Computed values

| Formula | Space group | Case | Method | Remark | Result | experiment |
|---|---|---|---|---|---|---|
| pseudowollastonite-type strontium metasilicate | - | ε$_{biax}$ = +2.4% in the (001) plane | r²SCAN+D3(BJ) | - | mean clamped-ion dielectric constant 2.605; zero-frequency electronic refractive index (directional average) 1.614 | unstrained SrSiO3 (C2/c): refractive index 1.637 (at 589 nm, greatest principal value, immersion method) |
| ZrSHCl | R3m | +2.4% strain applied along the [1-100] axis | r²SCAN+D3(BJ) | - | energy difference ΔE with respect to the unstrained lattice 4.765 meV atom⁻¹; stress along the uniaxial loading direction (positive for tension) 3.684 GPa | - |
| MgHf2In3 | P2/m | - | r²SCAN+SOC | - | DOS near E$_F$ (about ±0.4 eV) 0.363 states/eV per atom | - |
| germanium disulfide | I-42d | - | GGA-PBEsol | without LO-TO splitting | maximum zone-center phonon frequency (no LO-TO splitting) 396 1/cm | - |
| wurtzite beryllium sulfide | - | - | r²SCAN | - | computed E$_g$ 4.11 eV | BeS (F-43m): band gap 5.5 eV |
| InGaSe$_2$ | R3m | - | DFT-LDA | - | ΔH$_f$ -0.51 eV/atom | - |
| Nb$_2$Ru$_2$CN | Imm2 | - | HSE12s+SOC | - | DOS near E$_F$ (about ±0.2 eV) 0.649 states/eV per atom | - |
| BaSbAs | Amm2 | under 4.5 GPa | r²SCAN | doubtful | DOS near E$_F$ (about ±0.2 eV) 0.274 states/eV per atom | - |
| BaNa$_2$Mg | Fm-3m | - | LDA+SOC | - | ΔH$_f$ 0.06 eV/atom | - |
| Ba2Cu2HfSeS4 | C2/m | - | r²SCAN | doubtful: the gap is so narrow that the bands may be inverted | direction-averaged hole mass m$_h$ (harmonic mean) 0.609 mₑ | - |
| NaLiZnPbSe4 | Pc | - | PBEsol+D3(BJ) | - | volume per atom 26.3 Å3/atom | - |
| Pb$_7$Sn$_3$ | C2/m | ε$_{biax}$ = +1% in the (001) plane | r²SCAN | - | computed E$_g$ 0.00 eV | - |
| InGa5BAs7 | R3m | - | r²SCAN+rVV10 | - | volume per atom 22.0 Å3/atom | - |
| Mg$_5$TeSe$_4$ | Immm | - | MACE-MPA-0 (machine-learned potential) | - | volume per atom 22.0 Å3/atom | - |
| Mg$_2$NiO$_3$ | Immm | -0.5% strain applied along the [100] axis | PBE0-1/3 | - | computed E$_g$ 7.25 eV | - |
| Ba$_2$SrS$_3$ | P-3m1 | - | PET-OMat-S (machine-learned potential) | - | volume per atom 31.7 Å3/atom | - |
| CsKNaSb | P-3m1 | -1.5% uniaxial strain along [11-20] | HSE | - | computed minimum direct band gap 0.950 eV; energy difference ΔE with respect to the unstrained lattice 0.717 meV atom⁻¹; stress along the uniaxial loading direction (positive for tension) -0.369 GPa | - |
| stannite-type Cu2CoSiS4 | - | - | GGA-PBEsol | not the ground state; without LO-TO splitting | maximum zone-center phonon frequency (no LO-TO splitting) 464 1/cm | - |
| InAl$_3$PSb$_3$ | R3m | -3% strain applied along the [11-20] axis | GGA-PBEsol | - | volume per atom 27.7 Å3/atom | - |
| Au$_2$Pd$_2$SnSb | R3m | fixed Au$_2$In$_2$SnSb cell | r²SCAN | - | ρλ product along [001] 24.63 10⁻¹⁶ Ω m² | - |
| TiNiGa | I4mm | - | MACE-MPA-0 (machine-learned potential) | - | K$_0$ 139 GPa | - |
| BaPd5 | P6/mmm | - | DFT-LDA | - | DOS near E$_F$ (about ±0.2 eV) 0.905 states/eV per atom | - |
| NaKAuAs | Ama2 | - | GGA-PBEsol | - | computed minimum direct band gap 0.865 eV | - |
| Li$_2$InCl$_3$ | Immm | - | r²SCAN | - | volume per atom 22.3 Å3/atom | - |
| Zr$_2$VMn | R-3m | - | optB86b-vdW | - | net magnetic moment μ 0.00 Bohr magnetons per atom | - |
| Be2Si2P3As | C2 | - | N12 | - | K$_0$ 105 GPa | - |
| Zr2PtRuSi2 | No. 31 | - | PET-OMAD-S (machine-learned potential) | - | K$_0$ 180 GPa | - |
| Zr$_3$CuAl$_3$Sn$_2$ | P-62m | - | r²SCAN | - | ΔH$_f$ -0.47 eV/atom | - |
| CsLaTl2I6 | R3 | - | WC | without LO-TO splitting | maximum zone-center phonon frequency (no LO-TO splitting) 134 1/cm | - |
| ZnPb$_4$S$_2$Te$_3$ | R3m | - | PET-OMat-S (machine-learned potential) | - | volume per atom 38.4 Å3/atom | - |
| MnIr$_3$Al$_2$ | P-3m1 | - | GGA-PBEsol | - | computed E$_g$ 0.00 eV | - |
| BaCa$_2$ZnO$_4$ | Cmmm | - | r²SCAN | - | direction-averaged hole mass m$_h$ (harmonic mean) 0.867 mₑ; maximum phonon frequency at Γ (simulation cell) 493.6 1/cm | - |